Benchmark for Nb3Ga2 (P4/mbm)

Lattice constant c: calculated: DFT (PBEsol) 3.477 Å; DFT (r2SCAN) 3.508 Å; DFT (PBE) 3.516 Å | expt.: 3.5 Å (diffraction)
Volume: calculated: hybrid DFT (HSE06) 16.62 Å³/atom; HSE03 16.66 Å³/atom; DFT (r2SCAN) 16.74 Å³/atom; PET-OMat-S (machine-learned potential) 17.06 Å³/atom; DFT-LDA 16.03 Å³/atom; rSCAN 16.7 Å³/atom; DFT (PBE) 16.95 Å³/atom; MACE-MPA-0 (machine-learned potential) 16.91 Å³/atom; DFT (PBEsol) 16.4 Å³/atom; PET-MAD-S 1.6 (machine-learned potential) 16.75 Å³/atom; r²SCAN+rVV10 16.61 Å³/atom; PET-OMAD-S (machine-learned potential) 16.4 Å³/atom; SOGGA 16.27 Å³/atom | expt.: 16.77 Å³/atom (diffraction)
Lattice constant a: calculated: DFT (PBE) 6.945 Å; DFT (PBEsol) 6.875 Å; DFT (r2SCAN) 6.901 Å | expt.: 6.922 Å (diffraction)